DFT results

With r2SCAN meta-GGA, we obtain for YSc2Mg9 (R-3m) a log moment slope with log volume of 0.79 and a hydrostatic bulk modulus of 44.6 GPa.
With r²SCAN+rVV10, we obtain for CsKTiSeS2 (C2/m, #12) a mean Bader charge (Cs) of 0.81 e, a mean Bader charge (K) of 0.83 e, a mean Bader charge (Ti) of 1.76 e, a mean Bader charge (Se) of -1.12 e and a mean Bader charge (S) of -1.14 e.
Calculations on La2PdCu intermetallic (P21/m, #11) with r2SCAN meta-GGA (remark: metallic, and in good metals electrons carry most of the heat) yield a bulk over shear modulus of 5.37, a longitudinal sound speed of 3.14 km/s, a transverse sound speed of 1.21 km/s, a mean sound speed of 1.37 km/s, a Debye temperature of 139 K and a minimum lattice thermal conductivity of 0.36 W/(m K).
With r²SCAN+rVV10 shifted to the HSE06 gap, we obtain for C13H13NO3S (P-1, #2) a refractive index at long wavelengths of 1.76, an electronic permittivity of 3.09, a refractive index at 589 nm of 1.80, a birefringence at long wavelengths of 0.204, a birefringence at 589 nm of 0.230 and a Abbe number of 26.
Calculations on ScPd (Pnma) with r2SCAN meta-GGA yield a permittivity at 633 nm (ε1) of -4.4 and a permittivity at 633 nm (ε2) of 16.
With r2SCAN meta-GGA, we obtain for LaRhCuZn intermetallic (R3m, #160) a plasma frequency of 3.96 eV, a rms Fermi velocity of 5.02 ×10⁵ m/s, a resistivity times mean free path of 16.9 ×10⁻¹⁶ Ω m², a lowest plasma frequency of 2.97 eV, a highest plasma frequency of 4.37 eV and a resistivity times mean free path along best axis of 14.4 ×10⁻¹⁶ Ω m².
With r²SCAN+rVV10, we obtain for PN4H8Cl (Pbcn, #60) a volume of 10 Å³/atom. Measurements on PN4H8Cl (Pbcn) find a volume of 10.32 Å³/atom (diffraction).
Calculations on VMnAl intermetallic (I4mm, #107) with r2SCAN meta-GGA yield a permittivity at 633 nm (ε1) of 9.1 and a permittivity at 633 nm (ε2) of 24.
Calculations on PdCu3Zn4 intermetallic (P4/mmm, #123) with r2SCAN meta-GGA yield a unscreened plasma energy of free electrons of 8.74 eV, a least unscreened plasma energy over polarisations of 8.57 eV, a lowest plasmon of 13.20 eV, a plasmonic quality −ε1/ε2 at 633 nm of 6.6, a sunlight absorbed by an opaque piece of 16 % and a daylight through a 10 nm film of 61 %.
With r2SCAN meta-GGA, we obtain for MnRu3Ga2 intermetallic (Cmmm, #65) a mean interband ε2 from 800 to 2500 nm of 47.
Calculations on the cadmium ruthenium oxide CdRuO4 (P2/c, #13) with r2SCAN meta-GGA yield an electrons per atom (filled shells, Cd 4d) of 9.9, a band centre from the valence band top (filled shells, Cd 4d) of -7.34 eV, an electrons per atom (filled shells, Ru 4d) of 5.4, a band centre from the valence band top (filled shells, Ru 4d) of -5.02 eV, an electrons per atom (filled shells, O 2p) of 4.9 and a band centre from the valence band top (filled shells, O 2p) of -3.68 eV.
Calculations on the plutonium osmium silicide Pu2Os3Si (R-3m, #166) with r2SCAN meta-GGA yield a nearest neighbours (Os–Si) of 2.56 Å and a nearest neighbours (Pu–Os) of 2.98 Å.
With r2SCAN meta-GGA, we obtain for the indium tantalum oxide InTa3O9 (Pnma, #62) an energy above hull of 91 meV/atom, a cohesive energy of 6.78 eV/atom, a density of 9.02 g/cm³ and a formation energy with spin-orbit coupling of -2.783 eV/atom.
With HSE06 hybrid DFT, we obtain for Ba2MnNbO6 (I4/mmm) a sizes of the largest moments within atomic spheres (Mn) of 3.33 μB.
Calculations on the rubidium plutonium vanadium oxide Rb2Pu3VO12 (C2/m, #12) with r²SCAN+U yield a magnetisation of 0.26 T.
Calculations on C20H10F6 (C2/c) with r²SCAN+rVV10 yield an electron mass (at 18° from a) of 1.9 m_e and an electron mass (at 18° from the normal to the ab plane) of 21 m_e.
Calculations on hcp Li (P63/mmc) with r2SCAN meta-GGA yield a mean Bader charge (Li) of 0.83 e.
Calculations on SrMgSi (P63/mmc) with r2SCAN meta-GGA yield a hole mass (in the ab plane) of 1.1 m_e and a hole mass (along c) of 0.070 m_e.
Calculations on the mercury indium fluoride HgInF (P4/nmm, #129) with r2SCAN meta-GGA yield a states at Fermi level with spin-orbit coupling of 0.10 per eV per atom.
Calculations on Sr4Mg3Al5 intermetallic (P63/mmc, #194) with r2SCAN meta-GGA yield a shear modulus of 30.2 GPa, a Young's modulus of 71.9 GPa, a Poisson ratio of 0.19, a density of 2.94 g/cm³, a hydrostatic bulk modulus of 38.5 GPa and a universal anisotropy index of 0.00.
With r2SCAN meta-GGA, we obtain for Y2AsS (R-3m, #166) a shear modulus of 58.7 GPa, a Young's modulus of 144 GPa, a Poisson ratio of 0.23, a density of 5.16 g/cm³, a hydrostatic bulk modulus of 88.0 GPa and a universal anisotropy index of 0.68.
Calculations on the ytterbium silver silicide YbAgSi (P-62m, #189) with r2SCAN meta-GGA yield an electrons per atom (filled shells, Yb 5d) of 2.1, a band centre from the Fermi level (filled shells, Yb 5d) of -3.10 eV, an electrons per atom (filled shells, Yb 4f) of 13.5, a band centre from the Fermi level (filled shells, Yb 4f) of -0.76 eV, an electrons per atom (filled shells, Ag 4d) of 9.7 and a band centre from the Fermi level (filled shells, Ag 4d) of -5.09 eV.
With r2SCAN meta-GGA, we obtain for BaPtGa4 (Pmma) a states at Fermi level with spin-orbit coupling of 0.27 per eV per atom.
With r2SCAN meta-GGA, we obtain for SrPdGa11 intermetallic (C2/m, #12) a states at the Fermi level of 0.30 per eV per atom.
Calculations on the magnesium zinc germanide MgZnGe (Pnma, #62) with r2SCAN meta-GGA yield an absorption of a small sphere in water (400 to 700 nm) of 4.9 μm²/μm³ and an absorption of a small sphere in water (700 to 1350 nm) of 1.5 μm²/μm³.
With r2SCAN meta-GGA, we obtain for BaCu2F8 (P-1) a field gradient Vzz (Ba) of -17.6 ×10²¹ V/m², a field gradient's asymmetry (Ba) of 0.05, a quadrupole coupling size (Ba) of 100 MHz, a highest NQR line (Ba) of 50.2 MHz, a field gradient Vzz (Cu) of -10.2 ×10²¹ V/m² and a field gradient's asymmetry (Cu) of 0.03.
With r2SCAN meta-GGA, we obtain for Y4AuC2Sb (P-6m2, #187) a unscreened plasma energy of free electrons of 3.40 eV, a least unscreened plasma energy over polarisations of 1.05 eV, a lowest plasmon of 13.08 eV, a sunlight absorbed by an opaque piece of 50 %, a daylight through a 10 nm film of 25 % and a width of hyperbolic range of 0.28 eV.
Calculations on Sr3Au intermetallic (Cmcm, #63) with r²SCAN+rVV10 yield a formation energy of -0.4 eV/atom.
Calculations on Rb3Sc2USe6 (C2/m) with r²SCAN+rVV10 yield an electrons per atom (filled shells, Rb 4p) of 6.0, a band centre from the valence band top (filled shells, Rb 4p) of -12.55 eV, an electrons per atom (filled shells, Sc 3d) of 1.6, an electrons per atom (filled shells, U 6d) of 2.0, an electrons per atom (filled shells, U 5f) of 3.2 and a band centre from the valence band top (filled shells, U 5f) of -0.29 eV.
With r²SCAN+rVV10, we obtain for the cesium sodium cadmium bromide Cs3Na3CdBr8 (R-3m, #166) a formation energy of -1.7 eV/atom.
With r²SCAN with spin–orbit coupling, we obtain for AgHg2NpO6 (P-1) a valence spin splitting of 0.00 meV, a valence spin splitting coefficient α of 0.00 eV Å, a conduction spin splitting of 0.00 meV and a conduction spin splitting coefficient α of 0.00 eV Å.
With r2SCAN meta-GGA, we obtain for HfCu12 intermetallic (I4/mmm, #139) a width of hyperbolic range of 0.00 eV and a mean interband ε2 from 800 to 2500 nm of 56.